First-principles data

Within r²SCAN, ZrN (space group P6_3/mmc) (remark: doubtful: it includes the strain energy of another functional's geometry) is found to have an E_f of -1.9 eV per atom. In the lab, ZrN (Fm-3m) shows a formation enthalpy of -372 kJ/mol, or -1.928 eV/atom (298 K).
Within PBE, a (110)-oriented surface of half-Heusler LiInSn (thickness t = 9.4 Å) (remark: doubtful: it includes the strain energy of another functional's geometry) is found to have a specific surface energy of 0.5 J/m2.
Within SevenNet-0+D3(BJ) (machine-learned potential), a sheet of PbFCl-type SrFI (1-layer) (remark: without LO-TO splitting) is found to have a highest-frequency Γ mode without LO–TO splitting of 277 cm⁻¹.
A sheet of 1T-TiSe2 (1-layer) was studied in SevenNet-0 (machine-learned potential) (remark: doubtful: it includes the strain energy of another functional's geometry), where its E_f equals -1.1 eV per atom.